compound & space group & case & method & remark & result & measured \\
\hline
FeC2N2SeS & Cm & - & PBEsol+SOC & not the ground state & density of states within about 0.4 eV of the Fermi level 0.471 states/eV per atom; largest spin moment on one atom 3.383 μB; largest orbital moment on one atom, in size 0.080 μB & - \\
MgScCu4 & F-43m & [111] axis strained uniaxially by +1% & DFT-PBEsol & - & lowest optical phonon at the zone centre (negative if imaginary) 116.0 cm⁻¹ & - \\
CsLiHgF6 & P312 & - & DFT-r2SCAN & - & formation energy -1.91 eV/atom & - \\
Mg2Cd3Te5 & I-4m2 & +1.6% uniaxial strain along [100] & DFT-PBEsol & without LO-TO splitting & highest zone-center phonon frequency 271 cm-1 & - \\
NbPt & Pmma & +1.8% shear strain between [010] and [001] & DFT-HSE06 & - & theoretical band gap 0.00 eV & unstrained NbPt (phase not stated): band gap 0 eV (a metal, no gap) \\
SnGeSi6 & R3m & - & DFT-r2SCAN & - & lowest optical phonon at the zone centre (negative if imaginary) 96.60 cm⁻¹; mean lattice thermal conductivity at 300 K 44.12 W/(m K); lattice thermal conductivity across the c axis at 300 K 43.26 W/(m K); lattice thermal conductivity along the c axis at 300 K 45.85 W/(m K); mean lattice thermal conductivity at 300 K with a single isotope of each element 49.32 W/(m K) & - \\
Mg2Zn6S5Se3 & P3m1 & - & RS-DDH & - & theoretical smallest direct gap 3.123 eV & - \\
Ca2Zn2SiAl & P-6m2 & - & PET-OMAD-S (machine-learned potential) & - & bulk modulus 46 GPa & - \\
2H-stannic sulfide & - & - & PET-OMAD-S+D3(BJ) (machine-learned potential) & - & volume 21.0 Å³/atom & - \\
wurtzite zinc telluride & P63mc & -1.2% equibiaxial strain in (10-10) & DFT-PBEsol & without LO-TO splitting & highest zone-center phonon frequency 187 cm-1 & unstrained ZnTe (F-43m): highest zone-centre phonon 176.8 cm⁻¹ (inelastic neutron scattering at room temperature) \\
AgBS2 & I-42d & -2% equibiaxial strain in (001) & LAK & - & theoretical band gap 2.60 eV & - \\
PdZn5 & P-62m & - & SevenNet-0 (machine-learned potential) & doubtful: it relaxed to a cell whose proportions differ from the given one's by over 8% & bulk modulus 87 GPa & - \\
Cu4ZrS4 & I-42m & +0.8% biaxial strain in the (110) plane & DFT-HSE06 & - & theoretical smallest direct gap 2.936 eV & - \\
WTaAl2 & Cmmm & - & SevenNet-0 (machine-learned potential) & doubtful: it relaxed to a cell whose proportions differ from the given one's by over 8% & shear modulus (Hill average) 34.78 GPa; Young's modulus (Hill average) 98.44 GPa; Poisson's ratio (Hill average) 0.415; longitudinal speed of sound in a polycrystal 4.721 km/s; transverse speed of sound in a polycrystal 1.797 km/s; elastic Debye temperature 240.1 K & - \\
BaLaS2F & P4/nmm & +1% biaxial strain in the (100) plane, other dimensions held & DFT-PBEsol & without LO-TO splitting & highest zone-center phonon frequency 360 cm-1 & - \\
Sn3Pb3S2Se4 & C2 & - & PET-OMAD-S (machine-learned potential) & - & formation energy -0.49 eV/atom & - \\
Sr2Zn2GeSn & P-6m2 & on the lattice of Ba2Zn2GeSn & PBEsol+D3(BJ) & doubtful & density of states within about 0.2 eV of the Fermi level 0.301 states/eV per atom & - \\
Ba3La & P4/mmm & - & DFT-r2SCAN & doubtful & density of states within about 0.2 eV of the Fermi level 1.112 states/eV per atom & - \\
Sr6SiGeO2 & Imm2 & - & AM05 & - & energy of mixing from Sr3SiO and Sr3GeO in the Imma structure 0.098 meV/atom & - \\
NiLi3 & P4/mmm & - & DFT-r2SCAN & - & volume 14.6 Å³/atom & - \\
V3PdCu & Fmm2 & - & HISS & - & density of states within about 0.4 eV of the Fermi level 0.532 states/eV per atom & - \\
In2GaAl2P5 & I-4m2 & - & MACE-MPA-0 (machine-learned potential) & - & formation energy -0.41 eV/atom & - \\
Mg2Cu3As & R-3m & - & DFT-PBEsol & - & density of states within about 0.2 eV of the Fermi level 0.264 states/eV per atom; shear modulus (Hill average) 50.11 GPa; Young's modulus (Hill average) 128.2 GPa; elastic constant C11 172.7 GPa; elastic constant C12 58.03 GPa; elastic constant C13 61.14 GPa & - \\
Ba2Mg3In & R-3m & - & DFT-PBEsol & - & volume 31.2 Å³/atom & - \\
TiGaN2 & R3m & - & rev-vdW-DF2 & - & density of states within about 0.2 eV of the Fermi level 0.360 states/eV per atom & - \\
Mg2Zn3S4Te & R3m & +0.75% equibiaxial strain in (0001) & DFT-r2SCAN & - & volume 22.8 Å³/atom & - \\
Pb3ZnSTe3 & Amm2 & - & WC & - & theoretical smallest direct gap 0.764 eV & - \\
TaWRu4Rh2 & P4/mmm & - & PET-OMat-S (machine-learned potential) & - & elastic constant C44 196.1 GPa; Poisson's ratio (Hill average) 0.283; longitudinal speed of sound in a polycrystal 5.729 km/s; transverse speed of sound in a polycrystal 3.152 km/s; elastic Debye temperature 428.3 K & - \\
CoNi2Al & R-3m & - & DFT-r2SCAN & - & volume 11.4 Å³/atom & - \\
Sc4Sb3As & Pm-3m & - & DFT-PBEsol & - & shear modulus (Hill average) 40.20 GPa; Young's modulus (Hill average) 102.4 GPa; highest zone-centre vibration of the computed cell 244.7 cm⁻¹; energy of mixing from ScSb and ScAs in the Fm-3m structure 44.80 meV/atom; Poisson's ratio (Hill average) 0.274; longitudinal speed of sound in a polycrystal 4.845 km/s & - \\
AgCuCdSnSe4 & I-4 & - & PET-OMat-S (machine-learned potential) & - & bulk modulus 49 GPa & - \\
Hf2Sn & Cmmm & +2% equibiaxial strain in (100) & r2SCAN+rVV10 & - & density of states within about 0.2 eV of the Fermi level 0.643 states/eV per atom; energy relative to the unstrained cell 7.321 meV/atom; mean in-plane stress, positive in tension 2.654 GPa & - \\